Within SevenNet-l3i5+D3(BJ) (machine-learned potential), MoSSe (space group P-6m2, #187) (+0.5% uniaxial strain along [0001]) is found to have an energy relative to the unstrained cell of 0.080 meV/atom and a uniaxial stress, positive in tension of 0.264 GPa.

O6PtSr2Te (space group I4/m, #87) was studied in DFT (PBE) (remark: doubtful: the gap is so narrow that the bands may be inverted), where its hole mass (harmonic mean over directions) equals 0.066 m_e.

Within RPBE, Ag3Br2H (space group P-3m1, #164) is found to have an energy of formation of -0.1 eV per atom.

Within HSE06@PBE, 4H-CSi (space group P63mc, #186) (at 6 GPa) is found to have a calculated smallest direct gap of 4.457 eV. In the lab, CSi (3C, F-43m) at ambient pressure shows a smallest direct gap of 6.0 eV (298 K).

Within DFT (PBEsol), gallium aluminum nitride (GaAlN2) (space group Cm, #8) (-0.5% uniaxial strain along [010]) is found to have a hole mass (harmonic mean over directions) of 0.632 m_e, an energy relative to the unstrained cell of 0.280 meV/atom and a uniaxial stress, positive in tension of -1.534 GPa.

Within PET-OMat-S+D3(BJ) (machine-learned potential), indium gallium phosphide (In2Ga3P5) (space group R3m, #160) is found to have an elastic constant C44 of 33.60 GPa, a Poisson's ratio (Hill average) of 0.276, a Vickers hardness (empirical estimate) of 5.798 GPa, a longitudinal speed of sound in a polycrystal of 5.299 km/s, a transverse speed of sound in a polycrystal of 2.947 km/s and an elastic Debye temperature of 347.1 K.

Within PW91, iron cobalt boride (FeCoB2) (space group I-4m2, #119) (+2% uniaxial strain along [100]) is found to have a net moment of 0.4 μB per atom.

Ba3ZrTi2O9 (space group P4mm) (+1% uniaxial strain along [001]) was studied in r2SCAN meta-GGA (remark: doubtful), where its shortest distance from O to its first shell of neighbours equals 1.863 Å and its longest distance from O to its first shell of neighbours equals 2.124 Å.

Within DFT (PBE), MgZn2O3 (space group P-3m1) (+1.5% biaxial strain in the (0001) plane) is found to have an energy relative to the unstrained cell of 4.371 meV/atom and a mean in-plane stress, positive in tension of 4.577 GPa.

hafnium molybdenum titanium oxide (Hf2MoTiO8) (space group Pmm2, #25) was studied in DFT-LDA, where its largest spin moment on one atom equals 1.502 μB.

molybdenum nitride (MoN) (space group P63/mmc, #194) (+1.6% biaxial strain in the (0001) plane) was studied in r2SCAN meta-GGA, where its volume equals 10 Å³ per atom. In experiments on unstrained MoN (P63mc), the volume is 10.01 Å³/atom (diffraction).

Within DFT (PBEsol), K2NbO6Sb (space group P4/mmm, #123) (remark: without LO-TO splitting) is found to have a top optical phonon of 791 cm⁻¹.